{"compound": "Mg2Ni3PdAl2", "space_group": "I4mm, tetragonal", "method": "DFT-PBEsol", "bulk elastic modulus [GPa]": 122}
{"compound": "AgHfVO5", "space_group": "C2/c, monoclinic", "method": "DFT-HSE06", "calculated lowest direct bandgap [eV]": 3.691}
{"compound": "TiSi3C4", "space_group": "P3m1, trigonal", "method": "LC-ωPBE", "calculated lowest direct bandgap [eV]": 6.780}
{"compound": "HfSnS2Te2", "space_group": "P3m1", "method": "RPA@r2SCAN", "remark": "doubtful: it includes the strain energy of another functional's geometry", "formation energy from the elements [eV/atom]": -0.60}
{"compound": "spinel Fe2PbO4", "method": "SevenNet-0 (machine-learned potential)", "remark": "not the ground state", "bulk elastic modulus [GPa]": 102}
{"compound": "Mg2PbO4", "space_group": "Fd-3m, cubic", "method": "DFT-r2SCAN", "remark": "without LO-TO splitting", "highest phonon wavenumber at q = 0 (without LO–TO splitting) [cm-1]": 652}
{"compound": "CaV2O6", "space_group": "C2/m, monoclinic", "method": "MACE-MPA-0 (machine-learned potential)", "remark": "doubtful: it relaxed to a cell whose proportions differ from the given one's by over 8%", "mean atomic volume [Å3/atom]": 16.2}
{"compound": "NbVAu2", "space_group": "P4/mmm, tetragonal", "system": "biaxial ε∥ = -0.75%, (110) plane", "method": "DFT (LDA)", "calculated energy gap [eV]": 0.00}
{"compound": "ReB2", "space_group": "R-3m, rhombohedral", "method": "BEEF-vdW", "mean atomic volume [Å3/atom]": 9.0, "lab value": "ReB2 (P63/mmc): volume 9.08 Å³/atom (diffraction)"}
{"compound": "InGa2AlO6", "space_group": "P1", "method": "DFT-HSE06", "maximum zone-centre vibrational frequency of the computational cell [cm-1]": 769.2, "enthalpy of mixing ΔH_mix from the R-3 end members In3AlO6 and Ga3AlO6 [meV atom⁻¹]": 25.54}
{"compound": "InGaAl4N3P3", "space_group": "Cm, monoclinic", "method": "DFT-HSE06", "mean interatomic distance between gallium and its 2 nearest neighbouring atoms [Å]": 2.065, "mean interatomic distance between indium and its 2 nearest neighbouring atoms [Å]": 2.187}
{"compound": "Cs5CuO2Te", "space_group": "P4/mmm, tetragonal", "system": "at 0.5 GPa", "method": "DFT-r2SCAN", "a-axis lattice constant [Å]": 5.920, "length of lattice vector c [Å]": 9.478, "density ρ [g cm⁻³]": 4.438, "mean NN distance [Å]": 2.686, "shortest Cs–X distance (X in the first shell) [Å]": 2.955, "d_max from Cs to its first coordination shell [Å]": 2.981}
{"compound": "CdHgMg4S6", "space_group": "P3m1", "method": "MGGAC", "directionally averaged hole effective mass (harmonic mean) [m₀]": 0.592}
{"compound": "KCaCoH6", "space_group": "F-43m, cubic", "method": "LAK", "formation energy from the elements [eV/atom]": -0.42}
{"compound": "Ba2OsBiO6", "space_group": "R-3, rhombohedral", "system": "-0.75% [1-100] uniaxial strain", "method": "DFT-HSE06", "remark": "not the ground state; doubtful: the cells may differ in a second way, such as a distortion that only some of them made, so their differences needn't come from the stated change", "mean lateral strain ε_lat [%]": 0.450}
{"compound": "scheelite-type YVO4", "method": "r2SCAN+D3(BJ)", "mean atomic volume [Å3/atom]": 11.7, "lab value": "YVO4 (I41/amd): volume 13.28 Å³/atom (diffraction)"}